Computed values

Q: What does r²SCAN give for Sc2HfCu2 intermetallic in P-3m1 (remark: doubtful: two programs disagree under PBEsol)?
A: The direction-averaged ρλ is 24.08 10⁻¹⁶ Ω m² and the (ρλ)_ab is 23.52 10⁻¹⁶ Ω m².

Task: estimate the HSE12s result for the magnesium indium tin nitride MgIn2SnN4 in I-42m (in the MgGa2SnN4 lattice).
Answer: calculated band-gap energy 2.14 eV

Q: What does r²SCAN give for the magnesium yttrium selenide MgY4Se7 in Cm (uniaxial ε_[010] = +3%, ε_⊥ = 0) (remark: doubtful: this method may have relaxed the cell to another structure than the given one)?
A: The static relative permittivity is 23.7.

Task: estimate the WC result for the vanadium gold aluminum carbide V4AuAlC2 in P-6m2.
Answer: density of electronic states g(E) within roughly 0.2 eV on either side of the Fermi level 0.493 states/eV per atom

Task: estimate the TM result for Br5ClGaLuRb2 in P1 (remark: doubtful: it includes the strain energy of another functional's geometry).
Answer: enthalpy of mixing ΔH_mix from the R-3 end members Rb2LuGaBr6 and Rb2LuGaCl6 -3.201 meV/atom

Task: estimate the r²SCAN+SOC result for Ga2AlPSb2 in P3m1 (remark: doubtful: it includes the strain energy of another functional's geometry).
Answer: E_form -0.26 eV atom⁻¹

Task: estimate the HSE06 result for Ag2Br2Cl2Hg in C2 (remark: without LO-TO splitting).
Answer: highest optical phonon frequency at Γ 221 cm-1

Q: What does r²SCAN give for HP-bismuth trioxide in P31c (-0.8% (0001) biaxial strain) (remark: without LO-TO splitting)?
A: The highest optical phonon frequency at Γ is 568 cm-1.

Q: What does BEEF-vdW give for ZnAg intermetallic in R-3m?
A: The density of electronic states g(E) within roughly 0.2 eV on either side of the Fermi level is 0.287 states/eV per atom and the ⟨v_F⟩ is 12.24 10⁵ m/s.

Task: estimate the HISS result for Br2Ca4PSb in P2/m.
Answer: calculated min. direct gap 1.809 eV

Q: What does HISS give for AlGe3Sr2 in P-6m2?
A: The mean atomic volume is 25.2 Å³/atom.

Task: estimate the HSE06 result for D022 tantalum trialuminide (-1.5% (100) biaxial strain).
Answer: frequency of the lowest Γ-point optical mode (negative values denote imaginary frequencies) 172.3 cm-1

Q: What does r²SCAN give for molybdenum(IV) sulfide in P42/mnm?
A: The mean atomic volume is 18.5 Å³/atom.
Experimentally, MoS2 (R3m) has a volume of 17.68 Å³/atom (diffraction).

Q: What does PBEsol+DMFT give for CuO2SSi in Pmc21 (P = 4 GPa)?
A: The maximum long-time d-shell magnetic moment in the paramagnetic phase is 0.048 Bohr magnetons, the largest instantaneous d-shell moment m_inst is 0.407 Bohr magnetons and the quasiparticle mass renormalisation is 1.027.

Q: What does PBEsol+D3 give for BeTe in P4/nmm?
A: The calculated band-gap energy is 1.54 eV.
Measurements on BeTe (F-43m) find a band gap of 2.8 eV (indirect).

Task: estimate the HSE06 result for Hf2AlN3 in Immm.
Answer: E_form -1.43 eV atom⁻¹